Calculated properties

non-SCC DFTB (tight binding) gives low quartz (SiO2) (under biaxial strain of +1.2% in the (0001) plane) a cell volume per atom of 13 Å3/atom. When unstrained SiO2 (P3221) is measured, the volume is 13.03 Å³/atom (diffraction).
PET-OMat-S (machine-learned potential) gives Pt7Si4 (Imm2) (-0.5% biaxial strain in the (100) plane) a cell volume per atom of 15 Å3/atom.
PBEsol predicts that ZrNiTl2Te4 (I-42m, No. 121) has a cell volume per atom of 29 Å3/atom.
r2SCAN gives AuKC2N2 (R-3, No. 148) a cell volume per atom of 22 Å3/atom. When it is measured, the volume is 22.41 Å³/atom (diffraction).
PBEsol gives cubic AlBiO3 (at 2 gigapascals) a cell volume per atom of 10 Å3/atom.
PBE gives Hf2ZrCN2 (C2) (-2.4% biaxial strain in the (001) plane) a cell volume per atom of 12 Å3/atom.
PET-OMat-S (machine-learned potential) gives IrMnTi2 (P4/mmm, No. 123) a cell volume per atom of 14 Å3/atom.
MACE-MPA-0 (machine-learned potential) gives Zn2Cd3Mg3O8 (Pmm2, No. 25) (under biaxial strain of +3% in the (001) plane) a cell volume per atom of 12 Å3/atom.
PET-OMAD-S (machine-learned potential) predicts that TaC (P63mc, No. 186) has a cell volume per atom of 14 Å3/atom. In the lab, TaC (Fm-3m) shows a volume of 11.04 Å³/atom (diffraction).
PBEsol gives Ti3NbSi3Ge (Pm, No. 6) (+2% [100] uniaxial strain) a cell volume per atom of 15 Å3/atom.
MACE-MPA-0 (machine-learned potential) predicts that ZrHfSn2O6 (P4/mmm, No. 123) has a cell volume per atom of 14 Å3/atom.
SevenNet-l3i5 (machine-learned potential) predicts that orthorhombic MgSiN2 (Pna21) has a cell volume per atom of 11 Å3/atom.